Calculated properties

| formula | symmetry | case | observed | functional | remark | result |
|---|---|---|---|---|---|---|
| SnGeO4 | Pmmm | +1.5% uniaxial strain along [100] | - | hybrid DFT (HSE06) | - | lattice constant a 3.077 Å; cell length b 6.454 Å; cell length c 6.495 Å; ρ_calc 6.574 g/cm³; mean nearest-neighbour distance 1.945 Å; shortest Sn nearest-neighbour distance 1.977 Å |
| Te2 Ti3 | I4/mmm | on the lattice of Hf3Te2 | - | optB88-vdW | - | near-Fermi-level density of states (DOS, window half-width ≈ 0.2 eV) 1.008 states/eV per atom |
| Ca3PdAs4 | Immm | - | - | PET-OMAD-S (machine-learned potential) | - | ΔE_f -0.9 eV per atom |
| Cu2 O2 Sr1 | I4_1/amd | +2% uniaxial strain along [001], other dimensions held | unstrained Cu2 O2 Sr1 (I41/amd): band gap 3.34 eV (polycrystal, spectroscopic ellipsometry) | TM | - | calculated band gap E_g 1.7 eV |
| Ag1 H6 Ir1 Pb1 | P3m1 | - | - | hybrid DFT (HSE06) | - | calculated band gap E_g 2.5 eV |
| Li1 O6 Pb2 Sc1 | R3 | +0.8% uniaxial strain along [11-20] | - | hybrid DFT (HSE06) | - | calculated band gap E_g 2.2 eV |
| Ga4 In2 La2 Pd1 Pt1 | C222 | - | - | HISS | - | volume per atom 21 Å^3/atom |
| In1 O4 Ta1 | Cmmm | - | In1 O4 Ta1 (P2/c): bulk modulus 179 GPa (powder, X-ray diffraction under pressure) | DFT (r2SCAN) | - | B_0 199 GPa |
| Li3 O4 P1 | P-3m1 | - | Li3 O4 P1 (γ, Pnma): band gap 8.0 eV (single crystal) | HISS+SOC | - | calculated minimum direct band gap 8.573 eV |
| Be2 Bi1 Ge2 P3 | C2 | - | - | r2SCAN+rVV10+SOC | - | volume per atom 20 Å^3/atom |
| Pt2 S1 Se5 W1 | P3m1 | - | - | optB88-vdW | - | ΔE_f -0.3 eV per atom |
| YScAu2Ge2 | P3m1 | +0.8% biaxial strain in the (0001) plane | - | DFT (r2SCAN) | doubtful: the average over energy may be far from the value at the Fermi level itself, and can even change the other way | near-Fermi-level density of states (DOS, window half-width ≈ 0.2 eV) 0.287 states/eV per atom |
| Ag1 K2 Li1 O2 | I4/mmm | - | - | DFT-PBEsol | without LO-TO splitting | highest-frequency Γ mode without LO–TO splitting 803 cm-1 |
| Cu2 Ge1 S3 | Imm2 | +1.2% uniaxial strain along [001] | unstrained Cu2 Ge1 S3 (Cc): band gap 1.59 eV (exciton photoluminescence) | hybrid DFT (HSE06) | doubtful | calculated minimum direct band gap 0.771 eV |
| As2 Co4 Ge1 Si1 Y2 | Amm2 | - | - | optB86b-vdW | - | near-Fermi-level density of states (DOS, window half-width ≈ 0.4 eV) 0.651 states/eV per atom; spin polarization near E_F 10.63 %; largest local magnetic moment (spin contribution) 0.588 μ_B |
| B3As2Sb | P3m1 | - | - | hybrid DFT (HSE06) | - | calculated band gap E_g 1.3 eV |